DFT results

We ran PET-MAD, harmonic, on a structure that the potential relaxed and DFT didn't on Li2GeO3 (Cmc21) (remark: without LO-TO splitting) and found that its highest Γ-point phonon frequency is 799 cm^-1. We ran rVV10 on CoGa2O4 (Imma) and found that its spin moment per Co atom is 2.42 μB. We ran r²SCAN+D3 on CeS (Fm-3m) (remark: in its own antiferromagnetic order) and found that its total magnetic moment per atom is 0.00 Bohr magnetons per atom. We ran revPBE+D3 on fcc Pb and found that its average volume per atom is 30.1 A^3/atom. Experimentally, it has a volume of 30.32 Å³/atom (diffraction).